Calculated properties

cubic CaSiO3 perovskite in Pm-3m was studied in AM05, where its volume equals 9.2 Å³ per atom. In experiments on CaSiO3 (P-1), the volume is 12.18 Å³/atom (diffraction).

Pd6AlIn in Fm-3m (1 + 1 superlattice) was studied in OFR2, where its density of states within about 0.4 eV of the Fermi level equals 0.748 states/eV per atom.

tetragonal TiV3 in P4/nmm, tetragonal was studied in PBEsol, where its density of states within about 0.4 eV of the Fermi level equals 1.648 states/eV per atom.

Ga3AsSb2 in F222 was studied in r2SCAN+SOC (remark: doubtful: it includes the strain energy of another functional's geometry), where its formation energy equals 0.07 eV per atom.